Crystal; Symmetry; System; Method; Result; experimental value
Pd3ScMg2; P4/mmm; -; DFT (r2SCAN); "cell parameter a 3.241 Å; c-axis lattice parameter 9.423 Å; mass density 6.926 g/cc; average nearest-neighbour interatomic distance 2.771 Å"; -
InPd6Hf; P4/mmm; -; DFT (r2SCAN); "cell parameter a 3.993 Å; c-axis lattice parameter 7.976 Å; mass density 12.17 g/cc; average nearest-neighbour interatomic distance 2.802 Å"; -
SnCdCu2SeTe3; Cm; -; DFT (r2SCAN); "cell parameter a 8.697 Å; cell length b 8.711 Å; c-axis lattice parameter 7.444 Å; mass density 5.920 g/cc; average nearest-neighbour interatomic distance 2.545 Å; ∠(a, c) of the conventional cell 125.3 °"; -
Al4CO4; Cmc21; -; DFT (r2SCAN); "cell parameter a 5.738 Å; cell length b 8.539 Å; c-axis lattice parameter 9.095 Å; mass density 2.742 g/cc; average nearest-neighbour interatomic distance 1.799 Å; smallest first-neighbour distance of carbon 1.897 Å"; a = 5.76, b = 8.537, c = 9.121 Å (diffraction, on the paper's own axes)
GaAl2In3Sb6; P31m; -; DFT (r2SCAN); "cell parameter a 7.757 Å; c-axis lattice parameter 7.399 Å; mass density 5.162 g/cc; average nearest-neighbour interatomic distance 2.711 Å; smallest first-neighbour distance of aluminum 2.676 Å; longest Al bond length in the first coordination shell 2.723 Å"; -
NbSc2B6; P6/mmm; -; DFT (r2SCAN); "cell parameter a 5.397 Å; c-axis lattice parameter 3.441 Å; mass density 4.737 g/cc; average nearest-neighbour interatomic distance 2.020 Å"; -
ZrYN2; R-3m; -; DFT (r2SCAN); "cell parameter a 3.324 Å; c-axis lattice parameter 16.48 Å; mass density 6.572 g/cc; average nearest-neighbour interatomic distance 2.332 Å"; -
CuC2NH2Br; P-1; +2.4% equibiaxial strain in (010); r2SCAN+D3(BJ); "cell parameter a 3.876 Å; cell length b 6.683 Å; c-axis lattice parameter 7.918 Å; mass density 3.233 g/cc; average nearest-neighbour interatomic distance 1.447 Å; smallest first-neighbour distance of hydrogen 1.083 Å"; CuC2NH2Br (P-1): a = 3.901, b = 6.928, c = 7.731 Å (120 K, X-ray diffraction, on the paper's own axes)
ordered In0.25Ga0.25Al0.5P; Amm2; -; DFT (r2SCAN); "cell parameter a 3.943 Å; cell length b 7.903 Å; c-axis lattice parameter 11.14 Å; mass density 3.466 g/cc; average nearest-neighbour interatomic distance 2.387 Å; average distance between Al and its 4 nearest neighbours 2.381 Å"; -
ordered In0.25Al0.75N; R3m; +1.2% equibiaxial strain in (0001); DFT (PBEsol); "cell parameter a 3.231 Å; c-axis lattice parameter 31.49 Å; mass density 4.405 g/cc; average nearest-neighbour interatomic distance 1.917 Å; smallest first-neighbour distance of indium 2.075 Å; longest In bond length in the first coordination shell 2.171 Å"; -
lonsdaleite Si; -; +0.75% equibiaxial strain in (0001); DFT (r2SCAN); "cell parameter a 3.858 Å; c-axis lattice parameter 6.322 Å; mass density 2.289 g/cc; average nearest-neighbour interatomic distance 2.363 Å; smallest first-neighbour distance of silicon 2.363 Å; longest Si bond length in the first coordination shell 2.371 Å"; "unstrained Si (diamond type, Fd-3m): density = 2.33 g/cm³; unstrained Si (δ-Si, α-La type, P63/mmc): a = 3.8, c = 6.28 Å (decompressed from β-Si)"
AuPdYMg; F-43m; -; DFT (r2SCAN); "cell parameter a 6.806 Å; mass density 8.776 g/cc; average nearest-neighbour interatomic distance 2.947 Å"; -
AlKSi; P63/mmc; -; DFT (r2SCAN); "cell parameter a 4.227 Å; c-axis lattice parameter 10.96 Å; mass density 1.844 g/cc; average nearest-neighbour interatomic distance 2.850 Å"; -
ordered Zn0.5Hg0.5Te; P3m1; -1.5% equibiaxial strain in (11-20); DFT (r2SCAN); "cell parameter a 4.434 Å; c-axis lattice parameter 14.58 Å; mass density 6.873 g/cc; average nearest-neighbour interatomic distance 2.698 Å; smallest first-neighbour distance of mercury 2.788 Å; longest Hg bond length in the first coordination shell 2.801 Å"; -
AuNa2As; Cmcm; -; DFT (r2SCAN); "cell parameter a 8.791 Å; cell length b 7.082 Å; c-axis lattice parameter 5.772 Å; mass density 5.876 g/cc; average nearest-neighbour interatomic distance 2.744 Å"; a = 8.871 Å (on the paper's own axes)
Si3GeSn2; I-4m2; +3% equibiaxial strain in (001); DFT (r2SCAN); "cell parameter a 4.267 Å; c-axis lattice parameter 17.18 Å; mass density 4.188 g/cc; average nearest-neighbour interatomic distance 2.552 Å; smallest first-neighbour distance of tin 2.606 Å; longest Sn bond length in the first coordination shell 2.607 Å"; -
Ru2MoNb3; P4/mmm; -; DFT (r2SCAN); "cell parameter a 3.187 Å; c-axis lattice parameter 9.504 Å; mass density 9.920 g/cc; average nearest-neighbour interatomic distance 2.730 Å"; -
TaS2; R-3m; uniaxial [1-100] strain of -1.6%; r2SCAN+D3(BJ); "cell parameter a 3.325 Å; c-axis lattice parameter 18.17 Å; mass density 6.948 g/cc; average nearest-neighbour interatomic distance 2.455 Å; smallest first-neighbour distance of sulfur 2.455 Å; longest S bond length in the first coordination shell 2.463 Å"; unstrained TaS2 (trigonal): density = 7.1 g/cm³ (powder, pyknometric)
MgSn4Se5; R-3m; -0.5% biaxial strain in the (0001) plane; DFT (r2SCAN); "cell parameter a 4.164 Å; c-axis lattice parameter 51.84 Å; mass density 5.721 g/cc; average nearest-neighbour interatomic distance 2.936 Å; smallest first-neighbour distance of tin 2.985 Å; longest Sn bond length in the first coordination shell 3.030 Å"; -
CaKRbH4; I4mm; -; DFT (r2SCAN); "cell parameter a 4.441 Å; c-axis lattice parameter 14.48 Å; mass density 1.962 g/cc; average nearest-neighbour interatomic distance 2.409 Å"; -
In2Si2S3O3; P1; -; hybrid DFT (HSE06); "cell parameter a 5.534 Å; cell length b 5.722 Å; c-axis lattice parameter 6.152 Å; mass density 4.144 g/cc; average nearest-neighbour interatomic distance 1.909 Å; smallest first-neighbour distance of silicon 1.628 Å"; -
HP3-SiS2; -; -; r2SCAN+D3(BJ); "cell parameter a 5.443 Å; c-axis lattice parameter 8.723 Å; mass density 2.370 g/cc; average nearest-neighbour interatomic distance 2.131 Å; shortest distance between silicon and a neighbouring atom 2.131 Å"; "a = 5.42, c = 8.718 Å (X-ray diffraction); SiS2 (Ibam): density = 2020 kg/m³ (298 K)"
Co4CuFeSc2C2; I4/mmm; at 8 gigapascals; DFT (r2SCAN); "cell parameter a 5.279 Å; c-axis lattice parameter 7.653 Å; mass density 7.306 g/cc; average nearest-neighbour interatomic distance 2.030 Å; smallest first-neighbour distance of scandium 2.639 Å; longest Sc bond length in the first coordination shell 2.673 Å"; -
Pb6CdSe7; I4/mmm; -; DFT (r2SCAN); "cell parameter a 4.345 Å; c-axis lattice parameter 42.61 Å; mass density 7.881 g/cc; average nearest-neighbour interatomic distance 2.933 Å"; -